When a (11-20) slab of V4InAlC2 in P-6m2, #187 (7.3 Å film) is calculated with HSE06, the calculated band gap Eg is 0.00 eV.

When Sr2CuPd in Cm, #8 is calculated with r2SCAN, the calculated band gap Eg is 0.00 eV.

When BaCa2PSb in P4mm is calculated with SCAN+rVV10, the calculated band gap Eg is 1.84 eV.

We ran MN15 on Rb2CuAgHfTe4 in C222, #21 and found that its calculated band gap Eg is 3.21 eV.

When Hg2MgZnSe4 in I-4, #82 is calculated with HSE06, the calculated band gap Eg is 1.32 eV.

When YScTa2Ir4P4 in Pm is calculated with HSE03, the calculated band gap Eg is 0.89 eV.

When Ba4Pt8AsP3 in C222, #21 is calculated with PBEsol, the calculated band gap Eg is 0.00 eV.

We ran HSE06 on a thin (110)-oriented layer of Sc2NiAl (about 9 Å thick) and found that its calculated band gap Eg is 0.00 eV.

We ran HSE06 on Ti3Ni4Zn in C2/m, #12 and found that its calculated band gap Eg is 0.00 eV.

When Ba2CuO3 in C2/m is calculated with HSE06 (remark: doubtful: a missing or small moment may come from starting with too little spin, or none), the calculated band gap Eg is 1.71 eV.

We ran vdW-DF3-opt2 on the (110) surface of CsBiN in C2/m (9.2 Å film) and found that its calculated band gap Eg is 0.00 eV.

When SnB2O3F2 in Cm, #8 is calculated with HSE06, the calculated band gap Eg is 5.82 eV. Measurements on SnB2O3F2 (P31m) find a band gap of 5.1 eV (powder, UV-vis reflectance).

When a (010) slab of La2AgSi2 in C2/m, #12 (4.4 Å film) is calculated with PBEsol, the calculated band gap Eg is 0.00 eV.

We ran HSE06 on a (11-20) slab of Hf4SbAs2P in P-6m2, #187 (5.6 Å film) and found that its calculated band gap Eg is 0.00 eV.

We ran r2SCAN on a (010) slab of MoCS in Cmc2_1, #36 (20.2 Å film) and found that its calculated band gap Eg is 0.00 eV.

When a (110) slab of Mg3Sc4Al in P4/mmm, #123 (12.3 Å film) is calculated with PBEsol, the calculated band gap Eg is 0.00 eV.